Simulation summary

[rev-vdW-DF2] r-boron nitride, +2% uniaxial strain along [11-20]: atomic volume = 9.0 Å³ per atom [experiment: unstrained BN (F-43m): volume 5.91 Å³/atom (diffraction)]